Calculated properties

tetragonal Li2NiIn8 (space group No. 123), pH: 7
functional: a Pourbaix diagram (r²SCAN, with tabulated energies of ions and oxides)
aqueous decomposition free energy ΔG_pbx at 0 V and pH 7: 0.86 eV per atom
proportion of atoms other than O and H forming aqueous or gaseous species at 0 V and pH 7: 18 %
volume of O-bearing solid corrosion products normalized to the volume of material consumed (pH 7, 0 V): 2.1